At the r2SCAN level, monoclinic Pd2PtHg2O8 in C2/m, #12 shows a volume of 13.1 Å³ per atom. According to MACE-MPA-0 (machine-learned potential), Y2PtZnO6 in R-3 has an elastic constant C44 of 33.63 GPa, a Poisson's ratio (Hill average) of 0.341, a longitudinal speed of sound in a polycrystal of 4.845 km/s, a transverse speed of sound in a polycrystal of 2.381 km/s and an elastic Debye temperature of 342.7 K. At the SevenNet-0 (machine-learned potential) level, tetragonal IrRh2Pt12 in I4/m, #87 (P = 5 GPa) shows a volume of 15.2 Å³ per atom. When Ba0.5Sr0.5TiO3 (alloy, Pm-3m) is measured, the band gap is 3.46 eV (film, optical absorption edge). At the HSE12 level, orthorhombic ordered Ba0.5Sr0.5TiO3 in Pmm2, #25 shows a calculated band gap of 4.14 eV.